| crystal | space group | case | experiment | functional | theoretical band gap [eV] |
|---|---|---|---|---|---|
| ordered CdSe0.5Te0.5 | I-42d | - | - | HSE06 hybrid DFT | 1.4 |
| γ-Si3N4 | Fd-3m | +1% biaxial strain in the (111) plane | unstrained Si3N4 (γ, spinel, Fd-3m): band gap 5.05 eV | HSE06 hybrid DFT | 4.6 |
| Tl2Au2Se3S | Amm2 | +2.4% uniaxial strain along [010], other dimensions held | - | revTPSS | 0.0 |
| Cs2Rb2CdP2 | R-3m | - | - | DD-r²SCANH | 1.8 |
| thallium cobalt fluoride (TlCoF6) | R-3 | - | - | GGA-PBEsol | 0.0 |
| SnPb2SiO8 | Immm | - | - | GGA-PBEsol | 0.0 |
| intermetallic Ti5Cu | Cmmm | - | - | SOGGA | 0.0 |
| beryllium cadmium sulfide (BeCd2S3) | Cmc21 | - | - | SG4 | 2.0 |
| Th3S3H3IBr2 | Cm | - | - | HSE06+D3(BJ) | 4.1 |
| CaSiSeO6 | P312 | on the lattice of CaGeSeO6 | - | HISS+SOC | 6.1 |
| SiP | P-3m1 | - | SiP (Cmc21): band gap 1.71 eV | r²SCAN+rVV10 | 0.7 |
| SrAl2C2 | P-3m1 | -1% biaxial strain in the (0001) plane | - | HSE06 hybrid DFT | 1.1 |
| In2Al2PSb3 | R3m | - | - | MN12-SX | 0.0 |
| BaSr4N2Se2 | C2/m | - | - | PBEsol0 | 2.2 |
| Pb4Cd2S3Se3 | C2/m | +0.75% uniaxial strain along [010] | - | HSE06 hybrid DFT | 1.0 |
| GaAlB2N4 | R3m | +2% biaxial strain in the (0001) plane | - | mBJ | 4.2 |
| stannite Ag2ZnSiS4 | - | - | Ag2ZnSiS4 (monoclinic, Pc): band gap 3.28 eV (direct) | HSE06 hybrid DFT | 2.4 |
| MgGeP2 | I-42d | -1% biaxial strain in the (100) plane | unstrained MgGeP2 (sphalerite, F-43m): band gap 2.0 eV | HSE06 hybrid DFT | 2.0 |
| intermetallic Nb3IrPt2 | P4/mmm | - | - | DFT-LDA | 0.0 |
| NaY2AgSe4 | P2/m | -2% uniaxial strain along [010] | - | r²SCAN0 | 3.3 |
| Na2Ga2O2SSe | Pm | - | - | GW (G0W0@PBE) | 4.0 |
| GaAl2N2P | Cm | +1.2% biaxial strain in the (100) plane | - | HSE06 hybrid DFT | 1.1 |
| lithium aluminum sulfide (LiAlS2) | P-3m1 | - | - | B1WC | 3.7 |
| rubidium lanthanum tin bromide (RbLaSnBr6) | P312 | +1% biaxial strain in the (11-20) plane | - | sX-LDA | 4.0 |
| titanium zirconium nitride (Ti4ZrN4) | I4/m | - | - | PBEsol+DMFT | 0.0 |
| ScPdNi4 | F-43m | - | - | SG4 | 0.0 |
| ordered In0.75Al0.25Sb | Pm | - | - | r2SCAN meta-GGA | 0.5 |
| strontium zinc fluoride (SrZn2F6) | C2/m | +2.4% biaxial strain in the (001) plane, other dimensions held | - | HSE06 hybrid DFT | 6.8 |
| LuFCl2 | C2/c | at 8 GPa | - | HSE06 hybrid DFT | 6.4 |
| LaMn2AlGaC | P4mm | - | - | PBEsol+SOC | 0.0 |
| ZrGeO4 | Pmn21 | on the lattice of TiGeO4 | - | HSE06 hybrid DFT | 4.5 |
| Al3AsSb2 | P63mc | - | - | r²SCAN+SOC | 0.6 |